DFT (PBE) predicts that Al2CS (space group R3m) has a calculated minimum vertical band gap of 1.824 eV.

revTPSS gives the (010) facet of orthorhombic Al3As2Sb (space group Imm2, No. 44) (t_film = 6.2 Å) a workfunction of 4.91 eV.

HSE06 hybrid DFT predicts that monoclinic Hf2TiSnO8 (space group P2, No. 3) (remark: doubtful: it includes the strain energy of another functional's geometry) has a HfTiO4–HfSnO4 mixing energy (P2/c endmembers as reference) of 9.584 meV atom⁻¹.

rev-vdW-DF2 gives an aluminum atom occupying a molybdenum lattice site (site 2 of 4) in monoclinic Mo4SeTe7 (space group Pm, No. 6) (dopant: Al, 12.5%) a calculated occupied-unoccupied gap of 0.000 eV.

r2SCAN meta-GGA predicts that N substituting for O (next to 1 W) in tetragonal WO3 (space group P4/ncc) (4.17% N) (remark: doubtful: the cells may differ in a second way, such as a distortion that only some of them made, so their differences needn't come from the stated change) has a lattice parameter a of 5.290 angstrom, a cell parameter along the c axis of 7.834 angstrom and a ΔV/V (per-atom volumes) of 0.818 %.

PET-OMat-S (machine-learned potential) predicts that tetragonal Hf4NbC5 (space group I4/mmm, No. 139) has an elastic tensor component C44 of 157.8 GPa, a Voigt-Reuss-Hill Poisson ratio ν_VRH of 0.208, a longitudinal sound velocity vl (polycrystalline) of 6.378 km/s, an isotropic aggregate VS of 3.874 km/s and an elastic-constant Debye temperature TD of 552.3 K.

DFT (PBEsol) predicts that a 2D sheet of Sn2SSe has an E_vac − E_CBM of 3.38 eV.

MACE-MPA-0 (machine-learned potential) predicts that a neutral cadmium-site vacancy in a sheet of MgCdCl4 (24-atom supercell, elemental reference states) has a ΔEf of 4.48 eV.

PBEsol+D3 predicts that monoclinic Al2PAs (space group Cm, No. 8) has a calculated widest band gap in the vicinity of the Fermi level of 1.311 eV and a calculated occupied-unoccupied gap of 1.311 eV.

DFT (PBE) predicts that orthorhombic MnFePdNiPt4 (space group Amm2, No. 38) has an avg. distance from Pt to its 12 NNs of 2.734 angstrom.

DFT (PBE) predicts that trigonal ScInAlN3 (space group P3m1, No. 156) has a min. optical phonon freq. at Γ (imag. as negative) of 125.0 cm⁻¹, a direction-averaged optical dielectric constant of 8.273, a static refractive index n(0) averaged over directions of 2.876 and an extraordinary minus ordinary refractive index of 0.005.

DFT (PBEsol) predicts that the (110) facet of tetragonal Sc2YN3 (space group I4/mmm, No. 139) (t_film = 4.6 Å) has an ionization potential (IP) of 2.97 eV.

Experimentally, SnO2 (Pbcn) has a band gap of 3.74 eV (film, optical transmission). PBE+D3 predicts that α-PbO2-type SnO2 (space group Pbcn) has a calculated band gap Eg of 1.23 eV.

DFT (PBE) gives S substituting for Br in Ti2PBr (space group P-6m2) (11.1% S) (remark: doubtful: the average over energy may be far from the value at the Fermi level itself, and can even change the other way) a density of electronic states g(E) within roughly 0.4 eV on either side of the Fermi level of 0.477 states/eV per atom.

WC predicts that an arsenic atom occupying a silicon lattice site in tetragonal CaPd2Si2 (space group I4/mmm, No. 139) (1 in every 10 substituted) (remark: doubtful: it includes the strain energy of another functional's geometry) has a substitutional energy of 0.04 eV.

DFT (PBE) gives orthorhombic Ba2TeS5 (space group Cmm2, No. 35) a formation energy of -1.20 eV/atom.

DFT (PBE) gives a zinc atom occupying a copper lattice site in hexagonal CuInS2 (space group P63/mmc, No. 194) (1 in every 8 substituted) a substitutional energy of 0.31 eV.

Measurements on undoped HfSiO4 (amorphous) find a band gap of 6.0 eV. HSE06+D3(BJ)-ATM gives a neutral silicon-site vacancy in tetragonal HfSiO4 (space group I41/amd, No. 141) (36 atoms per supercell) a calculated widest band gap in the vicinity of the Fermi level of 3.783 eV, a calculated occupied-unoccupied gap of 1.210 eV, a M_tot per cell of 4 μ_B and a highest spin moment of any atom of 0.822 μ_B.

DFT-LDA gives a germanium atom occupying a phosphorus lattice site (next to 2 B) in tetragonal GaB2P3 (space group I-4m2, No. 119) (1 in every 15 substituted) (remark: doubtful: it includes the strain energy of another functional's geometry) a substitutional energy of 1.16 eV.

SevenNet-0 (machine-learned potential) predicts that Hf2PtNiGe2 (space group R3m) has a formation energy of -0.82 eV/atom.

DFT (PBE) gives the (001) facet of α-WSi2 (t_film = 11.7 Å) a density of electronic states g(E) within roughly 0.2 eV on either side of the Fermi level of 0.489 states/eV per atom.

r2SCAN meta-GGA predicts that a slab model of the (0001) surface of NbSi2 (around 9 Å in thickness) has a density of electronic states g(E) within roughly 0.2 eV on either side of the Fermi level of 0.720 states/eV per atom.

r2SCAN meta-GGA gives a neutral zinc-site vacancy in rhombohedral MgZnO2 (space group R-3m, No. 166) (in-plane biaxial strain of -3%, (0001) orientation (pseudocubic {111}), 28-atom simulation cell, elemental phases as reference) (remark: doubtful: it includes the strain energy of another functional's geometry) a ΔEf of 5.38 eV.

PET-OMat-S (machine-learned potential) predicts that monoclinic Hf2ZrTiN4 (space group C2/m, No. 12) (remark: without LO-TO splitting) has a maximum zone-center phonon frequency (no LO-TO splitting) of 546 cm⁻¹.